First-principles data

Compound	Space group	System	Functional	Result	observed
Hf$_2$SnC MAX phase	-	-	r2SCAN+rVV10	formation energy per atom -0.87 eV atom⁻¹	-
BiTiSbO$_6$	P$\bar{3}$1c	-	DFT (r2SCAN)	calculated density 6.71 g/cm3; decomposition energy (negative if stable) 27 meV per atom; E$_{coh}$ 5.04 eV atom⁻¹	-
LiBeSb	F$\bar{4}$3m	-	hybrid DFT (HSE06)	total magnetic moment per atom 0.00 μB per atom	-
Nowotny–Juza LiZnAs	-	-	G0W0 from r2SCAN	smallest direct quasiparticle gap from G0W0 on top of r2SCAN 1.72 eV; difference between the direct and fundamental band gaps (G0W0 from r2SCAN) 0.00 eV	band gap = 1.5 eV (direct)
LiSrBi$_2$Br	P4/nmm	-	DFT (PBEsol)	atomic volume 28.4 A^3/atom	-
Cu$_2$MoSe$_4$	I$\bar{4}$2m	-	r2SCAN+rVV10	atomic volume 23.2 A^3/atom	-
Na$_4$AuCd	I422	wavelength: 633, thickness: 10	PBEsol, for the best-conducting or the mean polarisation	lowest plasmon energy for the most conductive or the average polarisation 7.15 eV	-
LuZnSn	P6$_3$/mmc	-	DFT (r2SCAN)	net transport spin polarization along the majority-spin direction 0.0 %; ħω_p (largest principal component) 2.88 eV; resistivity × mean free path (ρλ) 46.4 10⁻¹⁶ Ω m²; ρλ along the best axis 38.5 10⁻¹⁶ Ω m²; rms group velocity of electrons at the Fermi energy 6.39 10⁵ m/s	-
Re3BeAlSi4	C2	-	DFT (r2SCAN)	atomic volume 12.7 A^3/atom	-
Y3AlC	Pm-3m	-	DFT (r2SCAN)	energy width of the hyperbolic regime 0.00 eV; CIE 1976 a,b chroma 9; lightness index L* 74; CIELAB a* 1; CIE b* -9; flat-surface absorptance averaged over the solar spectrum 54 %	-
CaIrSi$_2$	Cmcm	-	DFT (PBEsol)	logarithmically averaged phonon energy ħω_log 11.8 meV; London penetration depth λ$_L$ in the clean limit 49 nm; ξ$_0$ (clean limit) 193 nm; superconducting gap variation over the Fermi surface 63 %; λ × mean-squared phonon energy 293 meV²	-
Th$_3$Be$_2$Ge$_3$H	P$\bar{6}$2m	-	DFT (r2SCAN)	atomic volume 19.8 A^3/atom	-
K$_2$Al$_2$Sb$_2$O$_7$	R$\bar{3}$m	-	DFT (r2SCAN)	atomic volume 17.8 A^3/atom	K2Al2Sb2O7 (P-3m1): volume = 17.00 Å³/atom (293 K, diffraction)
Li$_3$PO$_2$S$_2$	Pbca	-	hybrid DFT (HSE06)	calculated band gap 4.87 eV	-
AcNiSb	P63/mmc	-	DFT (r2SCAN)	total magnetic moment per atom 0.00 μB per atom	-
K$_3$RhAs	P4/nmm	wavelength: 633, thickness: 10	DFT (PBEsol)	⟨σ$_{abs}$⟩/V over the 400–700 nm band for a small sphere in H₂O 37.2 μm² per μm³; ⟨σ$_{abs}$⟩/V over the 700–1350 nm band for a small sphere in H₂O 32.2 μm² per μm³; average interband ε$_2$ from 800 to 2500 nm 9.5	-